* C2GeSi in P-4m2, +2% isotropic strain within the (100) plane: PET-OMat-S+D3(BJ) (machine-learned potential) mean atomic volume 11.4 Å3/atom
* hexagonal close-packed Ti: PBE mean atomic volume 17.4 Å3/atom; vs expt.: volume = 17.66 Å³/atom (diffraction)
* Nb4Fe4SbAs3 in P-43m: revTPSS mean atomic volume 15.6 Å3/atom
* Al5NbTiW in P4/mmm: PET-MAD-S 1.6 (machine-learned potential) mean atomic volume 16.0 Å3/atom
* Al in Fmmm: PBEsol mean atomic volume 18.2 Å3/atom; vs expt.: Al (Fm-3m): volume = 16.60 Å³/atom (diffraction)
* AuInPdSn in P3m1: PBE mean atomic volume 21.9 Å3/atom
* zinc-blende HgSe, under 4 GPa pressure: AM05 mean atomic volume 27.2 Å3/atom; vs expt.: HgSe (F-43m) at ambient pressure: volume = 28.07 Å³/atom (diffraction)
* zinc-blende SZn, -0.75% uniaxial deformation along [111]: PBE mean atomic volume 20.1 Å3/atom; vs expt.: unstrained SZn (F-43m): volume = 19.84 Å³/atom (diffraction)
* bct In, under 1 GPa pressure: r²SCAN mean atomic volume 25.7 Å3/atom; vs expt.: In (I4/mmm) at ambient pressure: volume = 26.14 Å³/atom (diffraction)
* Al2IrRh in P4/mmm: MACE-MPA-0 (machine-learned potential) mean atomic volume 13.6 Å3/atom
* CNbOV in P3m1: AM05 mean atomic volume 9.8 Å3/atom
* rock-salt CaSe in Fm-3m, +2.4% isotropic strain within the (001) plane: PBEsol mean atomic volume 26.2 Å3/atom
* Nowotny–Juza LiPZn: PBEsol mean atomic volume 15.3 Å3/atom; vs expt.: volume = 16.08 Å³/atom (diffraction)
* CCdS3 in R-3c: r²SCAN mean atomic volume 20.2 Å3/atom
* TiTa2N3 in P-6m2: PBE mean atomic volume 10.6 Å3/atom
* zinc-blende BP, -4.5% isotropic strain within the (111) plane: GFN1-xTB (tight binding) mean atomic volume 11.1 Å3/atom; vs expt.: unstrained BP (F-43m): volume = 11.77 Å³/atom (diffraction)
* LaZn in Pm-3m: vdW-DF mean atomic volume 28.0 Å3/atom; vs expt.: volume = 26.37 Å³/atom (diffraction)
* LiSe2Y in R-3m: PBEsol mean atomic volume 22.2 Å3/atom
* 2H-CSi in P6_3mc: PET-OMAD-S (machine-learned potential) mean atomic volume 10.4 Å3/atom; vs expt.: volume = 10.34 Å³/atom (diffraction)
* BGaPSb in P3m1, -3% uniaxial deformation along [0001]: AM05 mean atomic volume 18.9 Å3/atom
* alpha-Cr: PBE mean atomic volume 11.6 Å3/atom; vs expt.: volume = 11.99 Å³/atom (diffraction)
* half-Heusler PtSbY, under 1 GPa pressure: LDA mean atomic volume 22.5 Å3/atom; vs expt.: PtSbY (F-43m) at ambient pressure: volume = 23.05 Å³/atom (diffraction)
* CaAl2Si2-type As2BaCd2: PET-OMAD-S (machine-learned potential) mean atomic volume 26.8 Å3/atom
* Ba2N in R-3m, under 0.5 GPa pressure: r2SCAN+rVV10 mean atomic volume 33.9 Å3/atom; vs expt.: Ba2N (R-3m) at ambient pressure: volume = 35.03 Å³/atom (293 K, diffraction)